{"formula": "VTaGe4", "sg": "C2/m", "case": "at 20 GPa", "xc": "HSE12s", "cell volume per atom [A^3/atom]": 13.7}
{"formula": "monoclinic VSeBr", "sg": "P21/m, #11", "case": "at 6 GPa", "xc": "HSE06+D3", "cell volume per atom [A^3/atom]": 20.2}
{"formula": "tetragonal RhCu2Al", "sg": "P4/mmm, #123", "xc": "DFT (r2SCAN)", "cell volume per atom [A^3/atom]": 12.5}
{"formula": "hexagonal MgTi", "sg": "P-6m2, #187", "xc": "DFT (r2SCAN)", "cell volume per atom [A^3/atom]": 19.5}
{"formula": "orthorhombic Sb2Se3", "sg": "Fdd2, #43", "xc": "SevenNet-0 (machine-learned potential)", "remark": "doubtful: it relaxed to a cell whose proportions differ from the given one's by over 8%", "cell volume per atom [A^3/atom]": 31.4, "measured": "Sb2Se3 (Pnma): volume = 27.09 Å³/atom (diffraction)"}
{"formula": "triclinic AsOF", "sg": "P-1, #2", "case": "at 8 GPa", "xc": "HSE06+D3", "cell volume per atom [A^3/atom]": 12.3}
{"formula": "tetragonal ordered Mg0.6Zn0.4Te", "sg": "I-4m2, #119", "case": "+0.75% uniaxial strain along [001]", "xc": "DFT (r2SCAN)", "cell volume per atom [A^3/atom]": 31.7}
{"formula": "tetragonal CaYPt2", "sg": "P4/mmm, #123", "case": "+1.5% uniaxial strain along [001]", "xc": "hybrid DFT (HSE06)", "cell volume per atom [A^3/atom]": 21.6}
{"formula": "NbPd", "sg": "P4/mmm", "xc": "SevenNet-0 (machine-learned potential)", "cell volume per atom [A^3/atom]": 16.6}
{"formula": "trigonal SnSiC", "sg": "P-3m1, #164", "case": "-3% uniaxial strain along [1-100]", "xc": "SOGGA", "cell volume per atom [A^3/atom]": 17.2}
{"formula": "monoclinic Au2HgSiS3Te", "sg": "Cm, #8", "case": "+2.25% biaxial strain in the (001) plane", "xc": "DFT (r2SCAN)", "cell volume per atom [A^3/atom]": 25.8}
{"formula": "tetragonal Hf4PtPd", "sg": "P4/mmm, #123", "xc": "rMS-RPBEl", "cell volume per atom [A^3/atom]": 19.1}
{"formula": "trigonal Ga4NP2Sb", "sg": "P3m1, #156", "xc": "PET-OMat-S (machine-learned potential)", "cell volume per atom [A^3/atom]": 20.5}
{"formula": "triclinic AlSb3Nb4O16", "sg": "P1, #1", "xc": "DFT (r2SCAN)", "cell volume per atom [A^3/atom]": 14.0}
{"formula": "trigonal Li2BaCaSb2", "sg": "P-3m1, #164", "xc": "DFT-PBEsol", "cell volume per atom [A^3/atom]": 26.9}
{"formula": "4Ha-TaSe2", "case": "-1% biaxial strain in the (0001) plane", "xc": "r2SCAN+D3(BJ)", "cell volume per atom [A^3/atom]": 21.7, "measured": "unstrained TaSe2 (P63/mmc): volume = 21.67 Å³/atom (diffraction)"}